Calculated properties

rev-vdW-DF2 gives h-BN in P63/mmc (-2% uniaxial strain along [1-100]) a lattice constant a of 2.475 Å, a lattice constant c of 6.540 Å, a density of 2.346 g/cm³, a mean distance to the nearest neighbour of 1.428 Å, a shortest distance from B to its first shell of neighbours of 1.428 Å and a longest distance from B to its first shell of neighbours of 1.443 Å. Measurements on unstrained BN (hexagonal, P63/mmc) find a = 2.51, c = 6.69 Å (293 K) and a density of 2.29 g/cm³ (specific gravity, displacement).
SCAN gives SnWO5 in I4mm (remark: doubtful) a hole mass (harmonic mean over directions) of 1.495 m_e.
DFT-PBEsol gives Sn4InPdY2 in P4/mmm (+3% uniaxial strain along [110]) a theoretical band gap of 0.00 eV.
WC gives Sc2BN3 in P3m1 a hole mass (harmonic mean over directions) of 1.833 m_e.
PBE+D3(BJ) gives indium monosulfide (InS) in P63/mmc (started as P63/mmc) a lattice constant a of 3.881 Å, a lattice constant c of 16.18 Å, a density of 4.621 g/cm³, a mean distance to the nearest neighbour of 2.533 Å and a shortest distance from In to another atom of 2.533 Å. Experimentally, InS (orthorhombic, Pnnm) has a density of 5.2 g/cm³ (298 K).
SevenNet-0 (machine-learned potential) predicts that MoReO5 in Cc (at 2 GPa) has a volume of 11.9 Å³/atom.
PET-OMat-S (machine-learned potential) gives W4Ti in Fmmm (+1.6% biaxial strain in the (001) plane, other dimensions held) an energy relative to the unstrained cell of 14.18 meV/atom and a mean in-plane stress, positive in tension of 8.445 GPa.
DFT-PBE predicts that SiGe7 in Pmm2 (+2% biaxial strain in the (100) plane, other dimensions held) has an energy relative to the unstrained cell of 8.385 meV/atom and a mean in-plane stress, positive in tension of 2.750 GPa.
DFT-PBEsol gives CaCNSb in R3m (at 1.5 GPa) a volume of 21.5 Å³/atom.
PBE0 predicts that CuK2As in Cmcm has a theoretical band gap of 2.38 eV.
DFT (r2SCAN) gives Cu2PdO4 in I41/a (on the lattice of NiCu2O4) a density of states within about 0.4 eV of the Fermi level of 0.371 states/eV per atom.
PBE+D3 predicts that a sheet of ZnAl2S4 has a mean in-plane Young's modulus of the sheet of 117.9 N/m.
SevenNet-l3i5 (machine-learned potential) predicts that ZrCe3O8 in P4/mmm has a bulk modulus of 189 GPa.
DFT-PBE gives monoclinic AlGaO3 in C2/m (+3.6% shear strain between [010] and [001]) a theoretical smallest direct gap of 3.459 eV. As measured, AlGaO3 (alloy, R-3c) has a band gap of 6.45 eV (film, XPS energy-loss onset).
DFT-PBEsol gives Ag3AuCu2Sn2 in Amm2 (at 10 GPa) a volume of 15.7 Å³/atom.
rSCAN gives Ge4Se3S in Pm-3m a shear modulus (Hill average) of 50.41 GPa, a Young's modulus (Hill average) of 119.9 GPa, an elastic constant C11 of 176.0 GPa, an elastic constant C12 of 8.53 GPa, an elastic constant C44 of 35.43 GPa and a Poisson's ratio (Hill average) of 0.189.